| formula | space group | system | theory | remark | result | experimental value |
|---|---|---|---|---|---|---|
| trigonal Al2 C2 V3 W1 | #156 | - | DFT-PBEsol | - | mean density of states in a window of roughly ±0.2 eV centred on EF 0.535 states/eV per atom; Hill-averaged shear modulus GH 139.3 GPa; Hill-averaged Young's modulus 336.7 GPa; c11 365.6 GPa; c12 77.93 GPa; c13 127.5 GPa | - |
| cubic Cu1 Rh1 Y1 Zn1 | #216 | - | WC | - | mean density of states in a window of roughly ±0.2 eV centred on EF 0.570 states/eV per atom; mean Fermi speed 5.694 10⁵ m/s | - |
| tetragonal Cu2 Sc1 Zr1 | #99 | - | DFT-r2SCAN | - | mean density of states in a window of roughly ±0.2 eV centred on EF 0.866 states/eV per atom; mean Fermi speed 2.821 10⁵ m/s | - |
| orthorhombic Pt2 Ta1 | #71 | - | r²SCAN+SOC | - | mean density of states in a window of roughly ±0.2 eV centred on EF 0.512 states/eV per atom; mean Fermi speed 5.976 10⁵ m/s | - |
| cubic Cu4 Pd1 Zr1 | #216 | - | AM05 | - | mean density of states in a window of roughly ±0.2 eV centred on EF 0.404 states/eV per atom | - |
| tetragonal Co2 Si2 Sr1 | #139 | on the lattice of SrCo2Ge2 | r²SCAN+rVV10 | - | mean density of states in a window of roughly ±0.2 eV centred on EF 0.468 states/eV per atom | - |
| hexagonal Cu4 Ge2 Zr3 | #189 | - | optB88-vdW | - | mean density of states in a window of roughly ±0.2 eV centred on EF 0.385 states/eV per atom | - |
| tetragonal Cd1 Ir1 Rh1 Ti1 | #119 | on the lattice of TiIrRhIn | DFT-HSE06 | - | mean density of states in a window of roughly ±0.2 eV centred on EF 0.318 states/eV per atom; mean Fermi speed 7.323 10⁵ m/s | - |
| hexagonal Ga1 Ru1 Y1 | #189 | on the lattice of ScRuGa | DFT-HSE06 | - | mean density of states in a window of roughly ±0.2 eV centred on EF 0.437 states/eV per atom | - |
| tetragonal Hf1 Hg1 Ti1 | #129 | on the lattice of HfTiAg | vdW-DF-cx | - | mean density of states in a window of roughly ±0.2 eV centred on EF 1.037 states/eV per atom | - |
| B20-type MnGe | - | - | WC | - | mean density of states in a window of roughly ±0.2 eV centred on EF 0.507 states/eV per atom; near-EF spin polarization -18.46 %; maximum local spin moment 2.102 μB | ordered moment 1.81 μB (B20, for Mn, neutron powder diffraction) |
| cubic Co2 Sn1 Ti1 | #225 | on the lattice of HfCo2Sn | MS2 | - | mean density of states in a window of roughly ±0.2 eV centred on EF 0.244 states/eV per atom; mean Fermi speed 4.367 10⁵ m/s; near-EF spin polarization 92.14 %; maximum local spin moment 1.202 μB | unstrained Co2 Sn1 Ti1 (Fm-3m): ordered moment 1.03 μB (for Co, Moment per Co) |
| orthorhombic Co1 Ir1 Ru1 W1 | #47 | - | DFT-PBEsol | - | mean density of states in a window of roughly ±0.2 eV centred on EF 0.514 states/eV per atom; mean Fermi speed 4.785 10⁵ m/s; Hill-averaged shear modulus GH 205.8 GPa; Hill-averaged Young's modulus 514.5 GPa; νH 0.250; longitudinal acoustic velocity (polycrystalline average) 6.053 km/s | - |
| orthorhombic Al1 Cu5 | #65 | on the lattice of Ni5Al | DFT-PBEsol | - | mean density of states in a window of roughly ±0.2 eV centred on EF 0.286 states/eV per atom | - |
| tetragonal Ag1 Au2 In1 | #139 | - | AM05 | - | mean density of states in a window of roughly ±0.2 eV centred on EF 0.299 states/eV per atom; mean Fermi speed 12.53 10⁵ m/s | - |
| cubic Cu1 Ga7 | #225 | - | HSE12 | - | mean density of states in a window of roughly ±0.2 eV centred on EF 0.254 states/eV per atom | - |
| monoclinic La1 O4 Sr1 | #8 | - | PBEsol+SOC | doubtful: a missing or small moment may come from starting with too little spin, or none | mean density of states in a window of roughly ±0.2 eV centred on EF 1.101 states/eV per atom | - |
| rhombohedral Al1 As2 B3 P2 | #160 | - | DFT-PBEsol | - | mean density of states in a window of roughly ±0.2 eV centred on EF 0.198 states/eV per atom; Hill-averaged shear modulus GH 58.15 GPa; Hill-averaged Young's modulus 150.3 GPa; c11 218.0 GPa; c12 38.42 GPa; c13 74.64 GPa | - |
| trigonal Al2 Ga3 Lu1 | #164 | - | MS2 | - | mean density of states in a window of roughly ±0.2 eV centred on EF 0.209 states/eV per atom | - |
| hexagonal Al1 Ga1 Ti1 | #187 | - | MS1 | - | mean density of states in a window of roughly ±0.2 eV centred on EF 0.957 states/eV per atom; mean Fermi speed 2.577 10⁵ m/s | - |
| orthorhombic Al1 As1 Ga1 N1 | #31 | - | vdW-DF3-opt2 | - | mean density of states in a window of roughly ±0.2 eV centred on EF 0.105 states/eV per atom | - |
| orthorhombic Mg2 S3 Te1 Zn2 | #65 | - | DFT-PBEsol | - | mean density of states in a window of roughly ±0.2 eV centred on EF 0.111 states/eV per atom; Hill-averaged shear modulus GH 42.90 GPa; Hill-averaged Young's modulus 108.4 GPa; νH 0.263; longitudinal acoustic velocity (polycrystalline average) 5.433 km/s; transverse elastic wave velocity in the polycrystal 3.079 km/s | - |
| CaMgLaAg | F-43m | - | DFT-HSE06 | - | mean density of states in a window of roughly ±0.2 eV centred on EF 0.639 states/eV per atom; mean Fermi speed 4.364 10⁵ m/s | - |
| Ta2V3CN4 | P3m1 | - | DFT-r2SCAN | - | mean density of states in a window of roughly ±0.2 eV centred on EF 0.390 states/eV per atom | - |
| cubic F6 K2 Na1 Zn1 | #225 | - | r²SCAN+SOC | doubtful: the average over energy may be far from the value at the Fermi level itself, and can even change the other way | mean density of states in a window of roughly ±0.2 eV centred on EF 0.842 states/eV per atom | - |
| hexagonal Ni5 Ta1 | #189 | -3% uniaxial strain along [0001] | optB86b-vdW | doubtful: the average over energy may be far from the value at the Fermi level itself, and can even change the other way | mean density of states in a window of roughly ±0.2 eV centred on EF 0.737 states/eV per atom | - |
| cubic Co1 Gd3 Sn1 | #221 | - | DFT-PBEsol | - | mean density of states in a window of roughly ±0.2 eV centred on EF 0.908 states/eV per atom; near-EF spin polarization 9.95 %; Hill-averaged shear modulus GH 29.98 GPa; Hill-averaged Young's modulus 76.29 GPa; c11 95.57 GPa; c12 35.99 GPa | - |
| hexagonal Ag3 Si1 | #194 | - | r²SCAN+SOC | - | mean density of states in a window of roughly ±0.2 eV centred on EF 0.269 states/eV per atom | - |
| RuTiCN | Amm2 | - | HISS | - | mean density of states in a window of roughly ±0.2 eV centred on EF 0.140 states/eV per atom | - |
| NbPt2 | Immm | +3% uniaxial strain along [010], other dimensions held | DFT-HSE06 | - | mean density of states in a window of roughly ±0.2 eV centred on EF 0.432 states/eV per atom; mean Fermi speed 7.747 10⁵ m/s; ΔE vs. the undeformed cell 16.25 meV per atom; uniaxial tensile stress (negative in compression) 10.92 GPa | - |
| omega-phase Ti | - | - | optB88-vdW | - | mean density of states in a window of roughly ±0.2 eV centred on EF 1.065 states/eV per atom; mean Fermi speed 2.220 10⁵ m/s | - |
| trigonal Re2 S1 Se1 Te2 | #156 | - | DFT (LDA) | - | mean density of states in a window of roughly ±0.2 eV centred on EF 0.909 states/eV per atom; maximum local spin moment 0.000 μB | - |